Simulation summary

Crystal & Symmetry & Case & Theory & Remark & Cell volume per atom [Å^3/atom] & measured \\
\hline
Si$_{6}$C$_{4}$SnGe & P1 & - & DFT-PBEsol & doubtful: it relaxed to a cell whose proportions differ from the given one's by over 8% & 14 & - \\
LiCd$_{2}$Ge & F-43m & pressure: 1.5 GPa & r²SCAN+D3(BJ) & - & 18 & - \\
TiAl$_{2}$PbO$_{6}$ & P4/mmm & - & SevenNet-l3i5 (machine-learned potential) & - & 10 & - \\
TaMo$_{2}$VC$_{4}$ & R3m & biaxial ε$_{∥}$ = -3%, (10-10) plane & PET-OMAD-S (machine-learned potential) & - & 10 & - \\
LiInSe & P4/mmm & - & DFT-PBE & - & 26 & - \\
NiPdLa$_{4}$O$_{8}$ & C2/m & pressure: 1.5 GPa & DFT-PBE & not the ground state & 15 & - \\
FeYO$_{3}$ & Pm-3m & - & CHGNet 0.3.0 (machine-learned potential) & - & 12 & FeYO3 (Pnma): volume = 11.19 Å³/atom (diffraction) \\
1T-HfSe$_{2}$ & P-3m1 & - & optB88-vdW & - & 26 & - \\
Sn$_{2}$ZnNa$_{6}$ & C2/m & biaxial ε$_{∥}$ = -2.4%, (010) plane & DFT-r2SCAN & - & 27 & unstrained Sn2ZnNa6 (C2/m): volume = 28.26 Å³/atom (293 K, diffraction) \\
ordered V$_{3}$Si$_{0.5}$Ge$_{0.5}$ & P-6m2 & - & PET-OMAD-S (machine-learned potential) & - & 13 & - \\
fluorite-type CoSi$_{2}$ & - & pressure: 10 GPa & LAK & - & 12 & CoSi2 (Fm-3m) at ambient pressure: volume = 12.87 Å³/atom (diffraction) \\
PbSi$_{5}$N$_{8}$ & R-3m & biaxial ε$_{∥}$ = -1.5%, (0001) plane & SevenNet-l3i5 (machine-learned potential) & - & 9 & - \\
ordered GeS$_{0.5}$Se$_{0.5}$ & Pmm2 & - & DFT-PBE & - & 22 & - \\
PtMg & P2$_{1}$3 & - & SevenNet-l3i5 (machine-learned potential) & - & 16 & - \\
ordered Hf$_{0.5}$Ti$_{0.5}$N & P-6m2 & biaxial ε$_{∥}$ = -3%, (11-20) plane & DFT-PBEsol & - & 10 & - \\
Al$_{3}$P$_{2}$As & P3m1 & biaxial ε$_{∥}$ = -2.4%, (0001) plane & PW91 & - & 21 & - \\